First-principles data

[r2SCAN+rVV10] CdRbCsSiSe₄ in Pca2₁: bulk modulus B_0 = 25 GPa
[r2SCAN+rVV10] strontium iodate in P2₁: G = 21.5 GPa, Young's modulus of elasticity = 54.8 GPa
[HSE06+D3] PbBi₂Te₄ (lead bismuth telluride) in R3̄m: calculated direct band gap = 0.77 eV, theoretical density = 8.28 g/cm3, signed distance to the hull of all other phases (positive above) = 2 meV atom⁻¹ [lab value: density 7.93 g/cm³ (trigonal, X-ray density)]
[r2SCAN+rVV10] MgCdCl₄ (magnesium cadmium chloride) in R3̄m, (0001) face: surface energy = 0.1 J/m2
[r²SCAN] FeBe2Si3 in I4cm, (001) surface, no spin: surface energy = 1.6 J/m2
[r2SCAN+rVV10] BiGeO₄ in I4₁/a: average volume per atom = 12 Å^3/atom
[r2SCAN+rVV10] Sn3As3P in I213: bulk modulus B_0 = 46 GPa
[r²SCAN] LiRhTiO₄ (lithium rhodium titanium oxide) in Imma: enthalpy of formation = -2.3 eV atom⁻¹
[r²SCAN] AgCd4P11 in F-43m: theoretical density = 4.18 g/cm3, signed distance to the hull of all other phases (positive above) = 134 meV atom⁻¹, atomization energy per atom = 2.81 eV atom⁻¹
[r2SCAN, with HSE06's ε∞] Ti₂RuO₆ (titanium ruthenium oxide) in P4₂/mnm: highest zone-centre phonon wavenumber with the longitudinal-optical (LO) correction = 856 1/cm, refractive index for light polarised along the slowest principal axis = 2.74
[r2SCAN+rVV10] Hf2Sb3 in P4/nmm: average volume per atom = 24 Å^3/atom
[HSE06+D3] PtSn₂Se₆ (platinum tin selenide) in R3̄: enthalpy of formation = -0.5 eV atom⁻¹
[r²SCAN] SnSiAs₂ in P2/m (remark: without LO-TO splitting): maximum zone-center phonon frequency (no LO-TO splitting) = 426 1/cm
[r2SCAN+rVV10] CdZn3Se4 in P63mc: net magnetic moment μ = 0.0 μB per atom
[r²SCAN] ScAl₂N₃ (scandium aluminum nitride) in Pmn2₁: maximum thickness-extensional electromechanical coupling k_t² = 18.8 %, maximum longitudinal piezoelectric strain coefficient = 18.7 pC/N, e_33,max = 2.77 C/m2, highest e31,f of a substrate-clamped film = 2.47 C/m2, highest longitudinal piezoelectric g constant = 91.1 mV m/N, max. harvester FoM e31,f²/ε = 34.1 GPa
[r²SCAN] Al₃Si₂ (aluminum silicide) in Pmma: theoretical density = 2.56 g/cm3, signed distance to the hull of all other phases (positive above) = 89 meV atom⁻¹, atomization energy per atom = 3.94 eV atom⁻¹, Fermi-level density of states = 0.28 per eV per atom
[r²SCAN] DyAlB4 in P6/mmm: unscreened plasma frequency ω_p from the r²SCAN functional = 5.50 eV, line resistivity at 8 nm linewidth and 300 K (square cross-section, r2SCAN) = 20.9 micro-ohm cm, phonon-limited resistivity at 77 K from the Ziman formula (r2SCAN) = 1.58 micro-ohm cm, τ_Drude (300 K, r2SCAN) = 11.2 fs, phonon-limited (1/ρ)(dρ/dT) at T = 300 K from r2SCAN = 0.455 % per K, ratio of the resistivity along the least conductive direction to that along the most conductive = 1.69
[r²SCAN] La₄Ga₆O₁₅ (lanthanum gallium oxide) in Cm: average volume per atom = 13 Å^3/atom [lab value: La4Ga6O15 (Ima2): volume 13.54 Å³/atom (293 K, diffraction)]
[r2SCAN+rVV10] Sc₃SbTe₂ in Cmcm: average volume per atom = 26 Å^3/atom
[GGA-PBEsol] Zr₃O₄ (zirconium oxide) in Amm2: enthalpy of formation = -3.0 eV atom⁻¹
[r²SCAN] GaCaB₃O₇ in Cmme: net magnetic moment μ = 0.0 μB per atom
[r²SCAN] Ta-Ru compound Ta₃Ru in P4/mmm, (114) face: work function φ = 3.9 eV
[r²SCAN] La₃Ni₃Si₇ (lanthanum nickel silicide) in Amm2: bulk modulus B_0 = 115 GPa
[r2SCAN+rVV10 with independent particles and HSE06's gap, at long wavelengths] TlInO₂ (thallium indium oxide) in R3̄m: independent-particle birefringence Δn in the long-wavelength limit = 0.038, static refractive index in the independent-particle approximation = 2.63
[phonons alone in r2SCAN, at 300 K] Sm9Ga4 in I4/m: electron MFP at 300 K from r²SCAN = 1.9 nm
[strained cells' levels (r2SCAN, without spin-orbit coupling)] Zn₄SiO₆ in P3, temperature: 300, bands: hse06, carriers: electrons, doping: 19: conduction-band deformation potential = 3.9 eV
[strained cells' stresses (r2SCAN+rVV10)] cinnabar HgTe in P3121, temperature: 300, bands: hse06, carriers: holes, doping: 19: longitudinal modulus M passed to AMSET = 44 GPa
[PET-OMat, anharmonic (SCPH), static frequency at 300 K, on a structure that the potential relaxed and DFT didn't] FeVO4 in F-43m, temperature: 300: static frequency of the lowest Γ-point optical phonon at 300 K from SCPH with a machine-learned potential = 48 1/cm
[DD-r2SCANH with spin-orbit coupling] Hg₃Te₂I₂ in Cmm2: calculated band gap E_g = 1.8 eV [lab value: Hg3Te2I2 (C2/c): band gap 1.93 eV (direct)]
[r²SCAN] Cs₆Sn₂O₇ (cesium tin oxide) in P2₁/c: average volume per atom = 26 Å^3/atom
[r²SCAN] gamma-copper(I) iodide(100) surface in F4̄3m: surface energy = 0.1 J/m2
[HSE] BiF3 in R-3c: calculated band gap E_g = 4.2 eV